DFT results

| compound | space group | system | theory | remark | result | observed |
|---|---|---|---|---|---|---|
| Fe-Co-Ni compound Fe3Co3Ni4 | #156 | - | vdW-DF2 | - | density of states within about 0.2 eV of the Fermi energy 1.219 states/eV per atom; spin polarization near E_F -45.07 %; maximum local spin moment 2.307 Bohr magnetons | - |
| U-Pt-Ga compound UPtGa5 | #123 | - | DFT-LDA | - | density of states within about 0.2 eV of the Fermi energy 0.899 states/eV per atom; spin polarization near E_F 44.60 % | - |
| CsRb2Ag3BiSb | R3m | - | PET-OMat-S (machine-learned potential) | - | K_0 15 GPa | - |
| Hf-Pt compound HfPt8 | #139 | - | MACE-MPA-0 (machine-learned potential) | without LO-TO splitting | highest-frequency Γ mode without LO–TO splitting 159 1/cm | - |
| Ti-Cu compound Ti2Cu3 | #139 | +0.5% biaxial strain in the (001) plane | optB88-vdW | - | density of states within about 0.2 eV of the Fermi energy 0.876 states/eV per atom; spin polarization near E_F -6.38 %; maximum local spin moment 0.300 Bohr magnetons | - |
| B4P3Bi | #38 | - | GFN1-xTB (tight binding) | - | Voigt–Reuss–Hill shear modulus 104.3 GPa; VRH-averaged elastic modulus E 250.3 GPa; Poisson's ratio (Hill) 0.200; longitudinal wave speed c_L in a polycrystal 7.322 km s⁻¹; polycrystalline transverse sound velocity 4.483 km s⁻¹ | - |
| actinium copper fluoride AcCuF6 | #166 | - | SevenNet-l3i5+D3(BJ) (machine-learned potential) | not the ground state; without LO-TO splitting | highest-frequency Γ mode without LO–TO splitting 491 1/cm | - |
| scandium indium gallium nitride Sc2InGaN4 | #46 | at 7.5 GPa | DFT (PBEsol) | - | theoretical E_g^dir 2.258 eV | - |
| RuI3 | P-31m | - | r2SCAN meta-GGA | - | net magnetization 0.2 μ_B/atom | - |
| silver gallium selenide AgGaSe2 | #156 | - | HSE06 hybrid DFT | - | mass density 6.341 g cm⁻³; avg. NN distance r_NN 2.579 Å; lattice constant a 3.770 Å; length of lattice vector c 7.140 Å; average of the 6 shortest interatomic distances from the Ga site 2.606 Å | AgGaSe2 (chalcopyrite, I-42d): density = 5.84 g/cm³ (X-ray) |
| hexagonal diamond Si | - | - | PET-OMat-S (machine-learned potential) | - | cell volume per atom 20 Å³/atom | Si (Fd-3m): volume = 20.02 Å³/atom (298 K, diffraction) |
| hafnium titanium vanadium oxide HfTi2VO8 | #21 | -0.8% biaxial strain in the (100) plane | r2SCAN meta-GGA | - | first-shell V bond distance (max.) 1.957 Å; strain perpendicular to the (100) plane 0.912 % | - |